First-principles data

With PBE+D3(BJ), we obtain for trigonal Bi2SeTe (P3m1) a bulk modulus B of 42 GPa.

With r2SCAN, we obtain for the (11-20) surface of NiCuAl3 (P-3m1) (6.1 Å film) a surface energy of 1.55 J/m^2.

With PBE, we obtain for N_O (next to 1 Cd, 1 Ga and 2 In) in orthorhombic CdGaInO4 (Imma) (1 out of 16) a cell length a of 6.285 angstrom, a lattice parameter b of 6.500 angstrom, a cell length c of 9.078 angstrom, an avg. dopant–NN distance (4 neighbors) of 2.140 angstrom and an atomic volume change ΔΩ/Ω_0 of 0.378 %.

Calculations on Se_S (next to 3 Mo) in hexagonal MoS4Ti (P-6m2) (1 out of 16) with LDA yield a DOS near E_F (about ±0.4 eV) of 0.251 states/eV per atom.

Calculations on a (11-20) slab of trigonal CdSe2Zn (P3m1) (slab thickness = 8.3 Å) with r2SCAN yield a surface energy of 0.29 J/m^2.

With PET-MAD-S 1.6 (machine-learned potential), we obtain for TlSrI3 (Cmcm) a V/N of 43.3 Å^3/atom.

Calculations on monoclinic LiS2Sb (C2/c) with PBEsol yield a V/N of 19.7 Å^3/atom.

Calculations on a (100) slab of marcasite-type ruthenium diarsenide (Pnnm) (slab thickness = 13.6 Å) with HSE06 (remark: doubtful: the step to a band edge, which was taken from another method's bands, may not hold here) yield a vacuum work function of 4.95 eV.

Calculations on tetragonal MnPtSb (P4_2/mmc) with PBEsol yield a cell length a of 4.263 angstrom and a cell length c of 6.550 angstrom.

With TPSS, we obtain for monoclinic GeMg2O6Si (Cm) a hole effective mass m_h* harmonically averaged over directions of 2.774 m_e.

Calculations on neutral H_i in tetragonal barium hydride chloride (P4/nmm) (vs. pure elements, 24 atoms/cell) with optB88-vdW (remark: doubtful: it includes the strain energy of another functional's geometry) yield an E_form of 1.90 eV.

With PET-MAD-S 1.6 (machine-learned potential), we obtain for the (100) surface of Ga3Al2As5 (Imm2) (6.1 Å film) a surface energy of 0.79 J/m^2.

Calculations on fcc iridium (Fm-3m) with PW91 yield a DOS near E_F (about ±0.4 eV) of 1.008 states/eV per atom, a Hill shear modulus of 205.7 GPa, a VRH Young's modulus of 513.3 GPa, a c11 of 546.5 GPa, a c12 of 235.4 GPa and a c44 of 248.0 GPa. Experiment gives it a shear modulus of 209.7 GPa, a Young's modulus of 528 GPa (fcc), a C11 of 580 GPa (single crystal, 300 K), a C12 of 242 GPa (single crystal, 300 K) and a C44 of 256 GPa (fcc, 298 K).

Calculations on orthorhombic AsIn6P4Sb (C222) with PET-OMAD-S (machine-learned potential) yield a Hill shear modulus of 26.17 GPa, a VRH Young's modulus of 68.15 GPa, a highest Gamma-point phonon wavenumber of the calculated cell of 315.8 1/cm, a mixing energy relative to In3P2As and In3P2Sb in the I-4m2 structure of 2.643 meV/atom, a Poisson's ratio from the Hill-averaged bulk and shear moduli of 0.302 and an empirically estimated Vickers hardness of 3.951 GPa.

With PBE, we obtain for Ta_Ti in FeB-type titanium monosilicide (Pnma) (x_Ta = 6.25%) (remark: doubtful: the average over energy may be far from the value at the Fermi level itself, and can even change the other way) a DOS near E_F (about ±0.4 eV) of 0.417 states/eV per atom.

Calculations on BSb (F-43m) with LAK yield a calculated largest energy gap near the Fermi level of 1.209 eV and a calculated HOMO-LUMO gap of 1.209 eV.